Crystal  Symmetry  Method  Result  measured
Ti₄Al₂CN  P3̄m1, No. 164  r2SCAN meta-GGA  bulk modulus K 155 GPa  Ti2AlC0.5N0.5 (alloy, P63/mmc): bulk modulus 152 GPa (300 K, resonant ultrasound spectroscopy)
intermetallic Ca₈ZnGa₂  C2/m, No. 12  r2SCAN meta-GGA  L* 79; CIELAB a* (+ red, − green) -1; CIELAB b* -2; CIELAB chroma C* 2  -
Li₃MnV(PO₄)₂F₂  P1̄, No. 2  HSE06 hybrid DFT  computed direct gap E_g^dir 2.75 eV  -
intermetallic LaPd₉Sn₂  P4/mmm, No. 123  r2SCAN meta-GGA  worst-axis resistivity scaling figure of merit ρ_0 × λ 43.7 ×10⁻¹⁶ Ω m²  -
intermetallic AgAu₄Ga₂  C2/m, No. 12  r2SCAN meta-GGA  number of electrons in occupied 4d states per Ag atom 9.9; centroid of the occupied Ag 4d PDOS (E_F = 0) -4.54 eV; number of electrons in occupied 5d states per Au atom 9.7; centroid of the occupied Au 5d PDOS (E_F = 0) -4.69 eV; number of electrons in occupied 4s states per Ga atom 1.3; centroid of the occupied Ga 4s PDOS (E_F = 0) -6.83 eV  -
intermetallic Hf₂NiPd₃  P4mm, No. 99  r2SCAN meta-GGA  density of states at the Fermi energy including spin-orbit interaction 0.65 per eV per atom  -
intermetallic Gd₂CoGa₈  P4/mmm, No. 123  r2SCAN meta-GGA  formation energy -0.5 eV atom⁻¹  -
intermetallic Mg₅AgAu₂In₂  P4/mbm, No. 127  r2SCAN meta-GGA  N(E_F) 0.32 per eV per atom  -
intermetallic La₄PtZn₃  P4/mmm, No. 123  r2SCAN meta-GGA  number of electrons in occupied 5d states per La atom 2.5; centroid of the occupied La 5d PDOS (E_F = 0) -1.83 eV; number of electrons in occupied 4f states per La atom 0.2; centroid of the occupied La 4f PDOS (E_F = 0) -1.38 eV; number of electrons in occupied 5d states per Pt atom 8.9; centroid of the occupied Pt 5d PDOS (E_F = 0) -3.24 eV  -
C20H14F2N2  P21/c  r²SCAN+rVV10  electron effective mass m* 1.90 mₑ  -
La2Au4GaAl3  P-4m2  r2SCAN meta-GGA  computed E_g^SOC 0.00 eV  -
rubidium bismuth chromium chloride RbBiCrCl₆  C2, No. 5  r²SCAN+U+rVV10  formation energy -1.5 eV atom⁻¹  -